Within HSE06+D3(BJ)-ATM, WMoSe4 in Pmmn (+1% uniaxial strain along [010], other dimensions held) is found to have a computed E_gap of 1.33 eV. Experimentally, Mo0.5W0.5Se2 (monolayer, P63/mmc) has an optical gap of 1.63 eV (monolayer, 12 K, photoluminescence).

Ca₂V₂CrO₈ in C2/m, monoclinic was studied in PBE+U, where its maximum spin magnetic moment on a single atom equals 2.920 Bohr magnetons.

Sr₂RuTaO₆ in P4/mmm, tetragonal (+1.6% (001) biaxial strain) was studied in HSE03, where its computed E_gap equals 0.00 eV.

Within DFT-PBE, Ti₃Co₃B in Fd-3m, cubic is found to have a maximum spin magnetic moment on a single atom of 1.040 Bohr magnetons.